[HSE06 with independent particles, at long wavelengths] wurtzite GaN (space group P63mc), wavelength: 589: HSE06 independent-particle refractive index in the long-wavelength limit = 2.17, static birefringence Δn (HSE06, IPA) = 0.024 [expt.: refractive index = 2.5 (wurtzite)]
[HSE06 with independent particles, at long wavelengths] Ag2HgSiTe4 (space group I-4), wavelength: 248: HSE06 independent-particle refractive index in the long-wavelength limit = 2.96, static birefringence Δn (HSE06, IPA) = 0.003
[HSE06 with independent particles, at long wavelengths] AlScN2 (space group Pna21), wavelength: 589: HSE06 independent-particle refractive index in the long-wavelength limit = 2.19, static birefringence Δn (HSE06, IPA) = 0.035
[HSE06 with independent particles, at long wavelengths] Tl8S3Cl2 (space group C2/m), wavelength: 1550: HSE06 independent-particle refractive index in the long-wavelength limit = 2.817, static birefringence Δn (HSE06, IPA) = 0.087
[HSE06 with independent particles, at long wavelengths] ZnCd3Se4 (space group I-42m), wavelength: 193: HSE06 independent-particle refractive index in the long-wavelength limit = 2.41, static birefringence Δn (HSE06, IPA) = 0.005
[HSE06 with independent particles, at long wavelengths] PbSb2O6 (space group P-31m), wavelength: 589: HSE06 independent-particle refractive index in the long-wavelength limit = 1.94, static birefringence Δn (HSE06, IPA) = 0.007 [expt.: refractive index = 1.92 (at 589 nm, along c, immersion in Cargille liquids)]
[HSE06 with independent particles, at long wavelengths] OsLiF6 (space group R-3), wavelength: 193: HSE06 independent-particle refractive index in the long-wavelength limit = 1.60, static birefringence Δn (HSE06, IPA) = 0.004
[HSE06 with independent particles, at long wavelengths] Ga3Ag3SiSe8 (space group P-4), wavelength: 589: HSE06 independent-particle refractive index in the long-wavelength limit = 2.51, static birefringence Δn (HSE06, IPA) = 0.045
[HSE06 with independent particles, at long wavelengths] USrBa2O6 (space group R-3), wavelength: 193: HSE06 independent-particle refractive index in the long-wavelength limit = 1.93, static birefringence Δn (HSE06, IPA) = 0.024
[HSE06 with independent particles, at long wavelengths] TeO2 (space group P212121), wavelength: 532: HSE06 independent-particle refractive index in the long-wavelength limit = 2.11, static birefringence Δn (HSE06, IPA) = 0.074 [expt.: TeO2 (P41212): refractive index = 2.35; TeO2 (tellurite, Pbca): size of the birefringence = 0.35 (single crystal, at 671 nm)]
[HSE06 with independent particles, at long wavelengths] Ga2BaAs2 (space group P21/c), wavelength: 589: HSE06 independent-particle refractive index in the long-wavelength limit = 3.305, static birefringence Δn (HSE06, IPA) = 0.202
[HSE06 with independent particles, at long wavelengths] Ba2SrTeO6 (space group R-3), wavelength: 172: HSE06 independent-particle refractive index in the long-wavelength limit = 1.85, static birefringence Δn (HSE06, IPA) = 0.011
[HSE06 with independent particles, at long wavelengths] pyrite-type SnN2, wavelength: 232: HSE06 independent-particle refractive index in the long-wavelength limit = 2.48, static birefringence Δn (HSE06, IPA) = 0.000